First-principles data

| compound | symmetry | case | theory | remark | result | expt. |
|---|---|---|---|---|---|---|
| Li2CaGeO4 | I-42m | - | r²SCAN+rVV10 | - | density 3.71 g/cm³; energy above competing phases -23 meV/atom; cohesive energy 5.11 eV/atom | - |
| LiGeCl3 | P63 | - | r2SCAN | - | magnetic moment 0.0 μB/atom | - |
| Rb<sub>2</sub>NaScCl<sub>6</sub> | #225 | - | r²SCAN+rVV10 | - | density 2.77 g/cm³; energy above competing phases -11 meV/atom; cohesive energy 3.91 eV/atom | - |
| RaAcIrPt | #156 | - | PBEsol | - | volume 28 Å³/atom | - |
| Rb<sub>2</sub>TeI<sub>2</sub>Cl<sub>4</sub> | #139 | - | HSE06 | - | calculated band gap 2.1 eV | - |
| SnF4 | I4/mmm | - | HSE06 | - | calculated band gap 5.7 eV | - |
| KAg<sub>2</sub>Sn<sub>2</sub> | #139 | wavelength: 633, thickness: 10 | PBEsol, from the optical spectrum | - | plasma energy of the free electrons 5.00 eV | - |
| NiGeSe | F-43m | wavelength: 633, thickness: 10 | PBEsol, from the optical spectrum | - | plasma energy of the free electrons 2.00 eV | - |
| Si<sub>2</sub>BAs | #122 | - | r2SCAN | - | calculated band gap 0.3 eV | - |
| ScNiOsH6 | F-43m | - | r2SCAN | - | largest atomic moment 0.96 μB; magnetisation 0.00 T; lead of parallel spins over the best other order -194 meV per magnetic atom | - |
| Cs<sub>2</sub>NaCoCl<sub>6</sub> | #225 | - | HSE06 | - | calculated least direct gap 3.03 eV | - |
| MoTe<sub>2</sub>O<sub>7</sub> | #31 | - | r²SCAN+rVV10 | - | volume 15 Å³/atom | MoTe2O7 (P21/c): volume = 14.65 Å³/atom (diffraction) |
| UNi<sub>3</sub>B<sub>2</sub> | #191 | - | r2SCAN | the magnetic order is undecided | magnetic moment 0.5 μB/atom | - |
| Li<sub>8</sub>HfO<sub>6</sub> | #148 | - | a calculation of effective masses (r²SCAN on HSE06's structure, without spin-orbit coupling) | - | mean hole mass 2.72 mₑ; density-of-states mass of the electrons 7.27 mₑ; electron mass in the lightest direction 1.65 mₑ; electron mass in the heaviest direction 4.95 mₑ; electrons' distance to the next band at their edge 0.32 eV; density-of-states mass of the holes 3.85 mₑ | - |
| NbRuAs | #216 | - | r2SCAN | - | electronic permittivity 19.93; lowest optical vibration 201 cm⁻¹; highest vibration at Γ, with the longitudinal shift 316 cm⁻¹; largest principal refractive index 4.46; mean Born charge of Ru -7.23 e | - |
| Lu<sub>2</sub>H<sub>2</sub>SeI<sub>2</sub> | #44 | - | r²SCAN+D3 | - | formation energy -1.3 eV/atom | - |
| ScVB<sub>4</sub> | #191 | - | r2SCAN | - | plasma energy in r2SCAN 3.91 eV; resistivity at 300 K of a square wire 8 nm wide in r2SCAN 24.0 μΩ cm; phonon-limited resistivity at 77 K by Ziman's formula 0.35 μΩ cm; rise of the phonon-limited resistivity with temperature at 300 K in r2SCAN 0.55 % per K; Drude lifetime of the electrons at 300 K in r2SCAN 29.4 fs; ratio of the highest to the lowest resistivity by direction in r2SCAN 2.13 | - |
| Hg<sub>3</sub>Sb<sub>2</sub>F<sub>12</sub> | #2 | - | r²SCAN+D4 | - | volume 19 Å³/atom | - |
| Cs<sub>2</sub>CaBr<sub>4</sub> | #139 | - | r²SCAN+rVV10 | - | calculated band gap 5.0 eV | - |
| Ca<sub>2</sub>Ag<sub>2</sub>SbAs | #156 | - | r2SCAN | - | density 5.80 g/cm³; energy above competing phases 45 meV/atom; cohesive energy 3.37 eV/atom | - |
| BaBi<sub>2</sub>Sb | #123 | wavelength: 633, thickness: 10 | PBEsol, for the best-conducting or the mean polarisation | - | energy of the lowest plasmon for the best-conducting or the mean polarisation 10.76 eV | - |
| Ba<sub>3</sub>Sr<sub>2</sub>Ge<sub>3</sub> | #69 | - | r2SCAN | - | formation energy -0.6 eV/atom | - |
| SrCu<sub>2</sub> | #191 | - | r2SCAN | - | volume 22 Å³/atom | - |
| H<sub>2</sub>O | #102 | - | r²SCAN+rVV10, at 0 K, by one route | - | spontaneous polarisation 83.9 μC/cm² | - |